First-principles data

In the lab, InAs (wurtzite, P63mc) shows a band gap of 0.44 eV (nanostructure, 300 K, polarized photocurrent spectroscopy).
Task: estimate the HSEsol result for a (11-20) slab of wurtzite indium(III) arsenide (thickness t = 6.4 Å).
Answer: calculated direct band gap 1.760 eV